DFT results

## MgTe2Zn [R3m, no. 160], (11-20) surface, 8.8 Å thick film
PBEsol results
theoretical minimum vertical band gap: 2.106 eV

## chalcopyrite zinc tin phosphide [I-42d, no. 122], (1 1 0) surface, 7.9 Å thick film
HSE06@PBE results
theoretical minimum vertical band gap: 1.772 eV
experiment: bulk ZnSnP2 (I-42d): band gap = 1.67 eV (295 K, band-to-band photoluminescence)

## GeO4Si [P21, no. 4]
vdW-DF-C09 results
theoretical minimum vertical band gap: 4.097 eV

## α-bismuth, (0001) surface, 3.9 Å thick film
r²SCAN+D4 results
theoretical minimum vertical band gap: 0.733 eV
experiment: bulk Bi (R-3m): smallest direct gap = 0.01 eV (semimetal, gap at L point, approximate)